According to DFT-r2SCAN, BaHgO2 [R-3m, no. 166] has a theoretical smallest valence-to-conduction band separation at the same k-point of 3.08 eV and a theoretical band-gap energy (incl. SOC) of 2.89 eV.

According to DFT-r2SCAN, Sr2ZnWO6 [Fm-3m] has a theoretical smallest valence-to-conduction band separation at the same k-point of 3.57 eV and a theoretical band-gap energy (incl. SOC) of 3.17 eV.

According to r²SCAN+rVV10, Ba3Ag2S4 [C2/m, no. 12] has a theoretical smallest valence-to-conduction band separation at the same k-point of 2.10 eV.

According to DFT-r2SCAN, Ba5Si8O21 [C2/c] has a theoretical smallest valence-to-conduction band separation at the same k-point of 5.22 eV.

At the DFT-r2SCAN level, ScAl3C3 [P63/mmc, no. 194] shows a theoretical smallest valence-to-conduction band separation at the same k-point of 1.72 eV.

According to r²SCAN+rVV10, YO(NO3) (yttrium oxynitrate) [Pcca, no. 54] has a theoretical smallest valence-to-conduction band separation at the same k-point of 3.34 eV.

At the DFT-r2SCAN level, Ga2Ti2O7 [P21/c, no. 14] shows a theoretical smallest valence-to-conduction band separation at the same k-point of 3.79 eV.

According to r²SCAN+rVV10, Cs2LiScI6 [P-3m1, no. 164] has a theoretical smallest valence-to-conduction band separation at the same k-point of 2.48 eV and a theoretical band-gap energy (incl. SOC) of 2.39 eV.

At the r²SCAN+U level, AgMnF6 [P-1, no. 2] shows a theoretical smallest valence-to-conduction band separation at the same k-point of 0.67 eV.

At the r²SCAN+U level, TiVO3 [R-3, no. 148] shows a theoretical smallest valence-to-conduction band separation at the same k-point of 1.24 eV.

According to r²SCAN+U, TiV3O8 [Cc] has a theoretical smallest valence-to-conduction band separation at the same k-point of 0.82 eV.

According to r²SCAN+rVV10, β-K2Hg3Ge2S8 has a theoretical smallest valence-to-conduction band separation at the same k-point of 2.30 eV and a theoretical band-gap energy (incl. SOC) of 1.72 eV. Measurements on it find a band gap of 2.7 eV.

According to r²SCAN+U, InCrTeO6 [P-31c, no. 163] has a theoretical smallest valence-to-conduction band separation at the same k-point of 1.97 eV and a theoretical band-gap energy (incl. SOC) of 1.77 eV.

According to r²SCAN+rVV10, Rb3FeS3 [P21/c] has a theoretical smallest valence-to-conduction band separation at the same k-point of 1.67 eV.

According to r²SCAN+U, 8H hexagonal perovskite Ba2CrTaO6 has a theoretical smallest valence-to-conduction band separation at the same k-point of 2.77 eV and a theoretical band-gap energy (incl. SOC) of 2.65 eV.

According to DFT-r2SCAN, NaNb3O8 (sodium triniobate) [Ibam, no. 72] has a theoretical smallest valence-to-conduction band separation at the same k-point of 2.83 eV.

At the DFT-r2SCAN level, CaLaGaO4 [Pnma, no. 62] shows a theoretical smallest valence-to-conduction band separation at the same k-point of 4.11 eV.

According to DFT-r2SCAN, Au7P10I [P-31m, no. 162] has a theoretical smallest valence-to-conduction band separation at the same k-point of 0.80 eV and a theoretical band-gap energy (incl. SOC) of 0.57 eV.

At the DFT-r2SCAN level, TlIO3 [R3m] shows a theoretical smallest valence-to-conduction band separation at the same k-point of 3.09 eV and a theoretical band-gap energy (incl. SOC) of 2.84 eV.

At the DFT-r2SCAN level, AgGaOS [P21/c, no. 14] shows a theoretical smallest valence-to-conduction band separation at the same k-point of 1.39 eV.

According to DFT-r2SCAN, Pb2UTeO8 [P21/c, no. 14] has a theoretical smallest valence-to-conduction band separation at the same k-point of 2.04 eV and a theoretical band-gap energy (incl. SOC) of 1.88 eV.

At the r²SCAN+rVV10 level, Ta2O3(SeO4)2 [R-3m] shows a theoretical smallest valence-to-conduction band separation at the same k-point of 3.39 eV and a theoretical band-gap energy (incl. SOC) of 3.30 eV.

According to r²SCAN+U, FeTi4(PO4)6 [P-1] has a theoretical smallest valence-to-conduction band separation at the same k-point of 2.37 eV.

At the DFT-r2SCAN level, Sr2NdSbO6 [P21/c, no. 14] (remark: 4f levels left out) shows a theoretical smallest valence-to-conduction band separation at the same k-point of 4.64 eV, a theoretical band-gap energy (incl. SOC) of 4.49 eV and a theoretical smallest direct gap including spin–orbit coupling (SOC) of 4.64 eV.